YCd4O(BO3)3 (#8) was studied in r2SCAN+D3, where its calculated energy band gap equals 2.70 eV.
Zn2MoO4(SeO3) (P21) (on the r2SCAN structure) was studied in G0W0 from PBE, where its calculated energy band gap equals 6.06 eV.
Within an optimally tuned hybrid with spin-orbit coupling, tetragonal thallium indium ditelluride (based on the r²SCAN-rVV10 crystal structure) is found to have a calculated energy band gap of 0.87 eV. Experimentally, it has a band gap of 0.86 eV (indirect).
Ba3Gd2P4S16 (#60) was studied in HSE06+D3, where its calculated energy band gap equals 3.36 eV.
Na2ZnGe2S6 (Cc) (on the r2SCAN structure) was studied in PBE0, where its calculated energy band gap equals 4.20 eV. Experiment gives it a band gap of 3.25 eV.
zirconium tungstate (#198) was studied in HSE06+D3 (remark: D3 may have made this false), where its calculated energy band gap equals 5.31 eV. In the lab, ZrW2O8 (P213) shows a band gap of 4.0 eV.
Within PBE0, stannite copper cobalt tin sulfide is found to have a calculated energy band gap of 2.39 eV.
Within r2SCANh, bismuth iron molybdate (#15) is found to have a calculated energy band gap of 3.34 eV.
Within PBE0, PbCu2O2 (#15) is found to have a calculated energy band gap of 2.51 eV. Experimentally, it has a band gap of 1.7 eV (powder, optical measurement).
Within G0W0 from HSE06, KInS2 (C2/c) (on the r2SCAN+rVV10 structure) is found to have a calculated energy band gap of 4.11 eV.
Within r2SCANh, tetraindium tritelluride (#58) is found to have a calculated energy band gap of 0.80 eV. Experimentally, it has a band gap of 0.48 eV.
Within DD-RSH-CAM with spin-orbit coupling, NaYTe4O10 (#133) (at the r²SCAN equilibrium geometry) is found to have a calculated energy band gap of 5.85 eV.
Within PBEsol-1/2, cubic perovskite CsCaCl3 (Pm-3m) (on the r2SCAN+rVV10 structure) is found to have a calculated energy band gap of 7.69 eV.
LiCa3OsO6 (R-3c) was studied in rVV10, where its calculated energy band gap equals 0.87 eV.
Within LC-ωPBE, SnGeS3 (P21/c) (on the r2SCAN+rVV10 structure) is found to have a calculated energy band gap of 6.62 eV. Experiment gives it a band gap of 2.23 eV.
rock-salt sodium bromide (#225) (based on the r²SCAN-rVV10 crystal structure) was studied in HSE06, where its calculated energy band gap equals 5.48 eV. In the lab, NaBr (Fm-3m) shows an optical gap of 6.7 eV (lowest absorption peak).
SrBi2O6 (#162) (at the r²SCAN equilibrium geometry) was studied in LC-ωPBE, where its calculated energy band gap equals 7.93 eV. In experiments on it, the optical gap is 2.0 eV (diffuse reflectance).
CsNbB2O6 (#31) (at the r²SCAN equilibrium geometry) was studied in HSE06 with spin-orbit coupling, where its calculated energy band gap equals 4.81 eV.
Within rVV10, NaYbS2 (#166) is found to have a calculated energy band gap of 0.00 eV. In experiments on it, the band gap is 2.7 eV (optical absorption).
hexagonal lanthanum oxysulfide (#164) was studied in r2SCANh, where its calculated energy band gap equals 4.02 eV.
zinc-blende indium phosphide (based on the r²SCAN-rVV10 crystal structure) was studied in QSGW, where its calculated energy band gap equals 1.62 eV. In experiments on InP (F-43m), the band gap is 1.29 eV (298 K).
Within r2SCAN+D3, orthorhombic SiS2 (Ibam) is found to have a calculated energy band gap of 3.13 eV.
Within B3LYP, orthorhombic iridium monosilicide is found to have a calculated energy band gap of 0.00 eV.
Within r2SCAN+D3, rutile nickel fluoride is found to have a calculated energy band gap of 3.04 eV. Experiment gives it a band gap of 9.0 eV.
Gd3Ga5O12 garnet was studied in vdW-DF3-opt2, where its calculated energy band gap equals 3.22 eV. As measured, it has a band gap of 5.66 eV (single crystal, spectroscopic ellipsometry and transmittance).
A-type Pr2O3 (P-3m1) (on the r2SCAN structure) was studied in LC-ωPBE (remark: 4f levels left out), where its calculated energy band gap equals 10.58 eV. In the lab, it shows a band gap of 3.9 eV (single crystal, optical absorption edge).
Within LDA, NaB15 (#74) is found to have a calculated energy band gap of 0.00 eV.
Ba2Cu3O4Cl2 (#139) was studied in vdW-DF-cx, where its calculated energy band gap equals 0.00 eV.
phosphorus pentaselenide (#14) (based on the r²SCAN-rVV10 crystal structure) was studied in CAM-B3LYP, where its calculated energy band gap equals 4.79 eV.
Within rev-vdW-DF2, orthorhombic dicalcium germanide is found to have a calculated energy band gap of 0.28 eV.
Within PBE0, β-strontium cyanamide (at the r²SCAN equilibrium geometry) is found to have a calculated energy band gap of 5.12 eV.
Within HSE06, grossular (Ca3Al2Si3O12) is found to have a calculated energy band gap of 7.06 eV.